Calculations on Mn5FeSn2 (Amm2) (under biaxial strain of +2.4% in the (010) plane) with r2SCAN meta-GGA yield a net magnetic moment μ of 2.30 μ_B/atom.
With DFT (PBEsol), we obtain for antiperovskite Fe3PdN (biaxially strained by +3% in the (001) plane, cell otherwise fixed) a net magnetic moment μ of 1.65 μ_B/atom.
With PBE+D3(BJ), we obtain for rhombohedral arsenic (ε_[1-100] = -2.4%, uniaxial) a lattice parameter a of 3.729 angstrom, a unit-cell edge length c of 10.17 angstrom, a mass density of 6.001 g/cm^3, a mean NN distance of 2.509 angstrom, a shortest As–neighbor distance in the first coordination shell of 2.509 angstrom and a longest As bond length in the first coordination shell of 2.538 angstrom. Experiment gives unstrained As (gray, rhombohedral, R-3m) a density of 5720 kg/m³ (293 K). Experiment gives unstrained As (α (A7), R-3m) a = 3.76, c = 10.55 Å (hexagonal axes).
With DFT (PBE), we obtain for an isolated sheet of CrSSe a mean NN distance of 2.386 angstrom, a geometric thickness (center to center of the outermost atoms) of 2.854 angstrom, a lattice parameter a of 3.379 angstrom and a mean Cr-site bond distance (CN = 6) of 2.422 angstrom.
With DFT (PBEsol), we obtain for ScInO3 (R3c) a mass density of 5.657 g/cm^3, a mean NN distance of 2.074 angstrom, a lattice parameter a of 5.410 angstrom, a unit-cell edge length c of 14.44 angstrom and a mean In-site bond distance (CN = 6) of 2.200 angstrom.
With MACE-MPA-0 (machine-learned potential), we obtain for CrAl2B6 (R-3m) an elastic tensor component C44 of 66.46 GPa, a Poisson's ratio νH in the Hill approximation of 0.325, an aggregate compressional wave velocity VP of 10.44 km s⁻¹, a polycrystalline transverse sound velocity of 5.309 km s⁻¹ and a Debye temperature from elastic constants of 882.4 K.
With DFT (PBE), we obtain for Pb2HfTiO6 (P4/mmm) a mean atomic volume of 13.4 Å³/atom.
Calculations on HfSn3S8 (C2/m) (under biaxial strain of +1% in the (100) plane) with r²SCAN+D3(BJ) yield a calculated Eg of 0.82 eV.
With MEAM (force field), we obtain for NiFe (R-3m) a mean atomic volume of 11.5 Å³/atom. Experiment gives NiFe (P4/mmm) a volume of 11.49 Å³/atom (diffraction).
With DFT (PBEsol), we obtain for Pb2GeGa5 (P3m1) an average DOS within approximately ±0.2 eV of the Fermi level of 0.421 states/eV per atom.
With SevenNet-l3i5 (machine-learned potential), we obtain for PbCdSnTe4 (R3m) a formation enthalpy of -0.25 eV per atom.
With PBE+D3, we obtain for ordered AlTe0.5Se0.5 (R3m) a lowest optical phonon frequency at Γ (imaginary shown as negative) of 56.22 cm-1.
With SevenNet-0 (machine-learned potential), we obtain for olivine lithium cobalt phosphate (ε_[010] = +1.5%, uniaxial) a mean atomic volume of 10.3 Å³/atom. As measured, unstrained LiCoPO4 (Pnma) has a volume of 10.17 Å³/atom (298 K, diffraction).
Calculations on HfZr2SiO8 (C222) with MACE-MPA-0 (machine-learned potential) yield a bulk modulus K of 177 GPa.
With PBE+D3(BJ), we obtain for a sheet of Hf4SSeTe6 (on the lattice of Mo4SSeTe6) a calculated Eg of 0.00 eV.
Calculations on ScMoN3 (P4mm) with PET-OMat-S (machine-learned potential) yield a formation enthalpy of -0.79 eV per atom.
Calculations on ZrTaC2 (R-3m) (ε_[0001] = +1.2%, uniaxial) with DFT (PBEsol) yield an average DOS within approximately ±0.2 eV of the Fermi level of 0.284 states/eV per atom, an average Fermi velocity of 7.259 10⁵ m/s, a strain energy Es of 2.263 meV/atom and a σ (uniaxial, tension positive) of 5.285 GPa.
Calculations on demicheleite-(Br) (bismuth sulfobromide) (Pnma) (+2.25% strain along [010], no Poisson relaxation) with PBE+D3(BJ) yield a mean NN distance of 2.765 angstrom, a shortest Bi–neighbor distance in the first coordination shell of 2.622 angstrom and a longest Bi bond length in the first coordination shell of 3.050 angstrom.
Calculations on an isolated sheet of BiSb5Se2Te7 with LAK (remark: doubtful) yield an IP of 5.17 eV.
With GW (G0W0 from PBE), we obtain for wurtzite aluminum antimonide a calculated Eg of 1.65 eV. Experimentally, AlSb (sphalerite, F-43m) has a band gap of 1.6 eV (298 K).
With r2SCAN meta-GGA, we obtain for TaVN2 (Amm2) (under biaxial strain of +1.6% in the (001) plane) an average DOS within approximately ±0.2 eV of the Fermi level of 0.072 states/eV per atom, a strain energy Es of 11.73 meV/atom and a mean in-plane stress σ∥ (positive = tensile) of 12.05 GPa.
Calculations on HgZnSiSe2S2 (P-4) (+3% biaxial strain in the (110) plane) with optB86b-vdW yield a harmonic mean of the directional hole effective masses of 0.603 m0.
With DFT (PBEsol), we obtain for SnZrO3 (R3m) (+1% biaxial strain in the (0001) plane, other dimensions held) a lowest optical phonon frequency at Γ (imaginary shown as negative) of 134.2 cm-1, a mean clamped-ion dielectric constant of 5.933, a mean long-wavelength refractive index of 2.436 and a birefringence Δn (ne − no) of -0.110.
Calculations on Ge2ZrTiO6 (Pmm2) with SevenNet-0 (machine-learned potential) yield a lowest optical phonon frequency at Γ (imaginary shown as negative) of -188.8 cm-1.
Calculations on CsH2SbO4 (P2_1) with HSE06@PBE yield a calculated Eg of 4.49 eV.
With SCAN, we obtain for ZrCuSiAs-type LaMnAsO (P = 4 GPa) a calculated Eg of 0.86 eV. Experimentally, LaMnAsO (P4/nmm) at ambient pressure has a band gap of 1.0 eV (approximate).
With DFT (PBEsol), we obtain for Cu2ZnSiTe4 (I-42m) (P = 4 GPa) an effective mass of electrons of 0.18 m0.
Calculations on BaSrZr2O6 (P4/mmm) with DFT (PBE) yield an effective mass of electrons of 0.49 m0.
With r²SCAN+D3(BJ), we obtain for ordered SnS0.5Se1.5 (P-3m1) (under biaxial strain of +1% in the (0001) plane) an effective mass of electrons of 0.36 m0.
Calculations on Ta2Zr3C5 (P-6m2) with DFT (PBEsol) yield a formation enthalpy of -0.20 eV per atom.
With PET-MAD-S 1.6 (machine-learned potential), we obtain for PdAuSn8 (C222) (at 2 GPa) a mean atomic volume of 24.0 Å³/atom.
With r²SCAN+rVV10, we obtain for WMoS2Se2 (P-6m2) (ε_[1-100] = +2%, uniaxial) (remark: without LO-TO splitting) an ω_max(Γ) of 424 cm-1.